PBEsol gives the (111) surface plane of c-Si (6.3 Å thick hydrogen-passivated film) a computed band gap of 1.51 eV. When bulk Si (diamond cubic, Fd-3m) is measured, the band gap is 1.17 eV (0 K, photoluminescence). PBEsol+D3(BJ) predicts that an isolated sheet of H₂CdO₂ (P3̄m1, no. 164) (number of layers: 4) has a computed band gap of 1.71 eV. When H2CdO2 (P-3m1) is measured, the band gap is 4.45 eV (nanostructure, 40 nm, optical absorption).